Zr3Cr2C2N3 in #160 was studied in r²SCAN (remark: doubtful: it includes the strain energy of another functional's geometry), where its formation energy equals -1.06 eV/atom.
AlSiO3 in #162 (under uniaxial strain of -2% in the [1-100] direction) was studied in HSE06, where its unit-cell parameter a equals 4.643 Å, its cell length c equals 5.615 Å, its ρ equals 3.225 g/cc, its average nearest-neighbour interatomic distance equals 1.697 Å, its shortest bond length from Si to its first coordination sphere equals 1.652 Å and its maximum distance from Si to its first-shell neighbors equals 1.658 Å.
PbGe3 in #115 (biaxial ε_∥ = -0.5%, (110) plane) was studied in WC, where its volume equals 26.9 Å^3/atom.
Within r²SCAN, Y2Sn in #129 is found to have a stiffness matrix element C33 of 143.1 GPa, a stiffness matrix element C44 of 38.43 GPa, a Voigt-Reuss-Hill Poisson ratio ν_VRH of 0.231, a longitudinal acoustic velocity (polycrystalline average) of 4.473 km/s, a polycrystalline transverse sound velocity of 2.646 km/s and a Θ_D (elastic) of 283.4 K.
BaLi4As2 in #166 was studied in PET-OMat-S (machine-learned potential), where its bulk modulus B equals 34 GPa.
Within AM05, rock-salt thallium chloride in #225 is found to have a volume of 33.3 Å^3/atom. In the lab, TlCl (Pm-3m) shows a volume of 29.68 Å³/atom (diffraction).
Ca3In4O9 in R32 was studied in SevenNet-l3i5 (machine-learned potential), where its lowest zone-center optical phonon frequency (negative if imaginary) equals -96.21 cm^-1.
CoMn7B4 in #38 (lattice fixed to that of CoNi7B4) was studied in PBEsol (remark: doubtful), where its net magnetization equals 0.21 μB/atom.
TbPdAl5 in #123 was studied in PBEsol, where its net magnetization equals 0.82 μB/atom.
Ta2VFe3 in #166 (biaxial ε_∥ = +4.5%, (0001) plane) was studied in PBEsol+DMFT, where its calculated bandgap energy equals 0.00 eV.
Ba2SrY3Ag3In3 in #44 was studied in PBEsol, where its near-Fermi-level density of states (DOS, window half-width ≈ 0.4 eV) equals 0.721 states/eV per atom.
Pb4CdTe5 in I4/mmm (-1% biaxial strain in the (001) plane) was studied in HSE06, where its unit-cell parameter a equals 4.521 Å, its cell length c equals 32.02 Å, its ρ equals 8.012 g/cc, its average nearest-neighbour interatomic distance equals 3.121 Å, its shortest bond length from Cd to its first coordination sphere equals 3.013 Å and its maximum distance from Cd to its first-shell neighbors equals 3.197 Å.
inverse Heusler Mn2CoSi was studied in PBEsol, where its near-Fermi-level density of states (DOS, window half-width ≈ 0.2 eV) equals 0.767 states/eV per atom, its mean Fermi speed equals 1.373 10⁵ m/s, its spin polarization near the Fermi level equals 97.38 % and its maximum spin magnetic moment on a single atom equals 2.436 μB.
C6H3I2NO3 in #2 was studied in r2SCAN+D3(BJ), where its volume equals 14.4 Å^3/atom. In experiments on it, the volume is 14.42 Å³/atom (120 K, diffraction).
Within HSE06+D3, NbSeBr2 in #5 is found to have a volume of 28.0 Å^3/atom.
MoCo3 in #187 was studied in OFR2, where its net magnetization equals 1.02 μB/atom.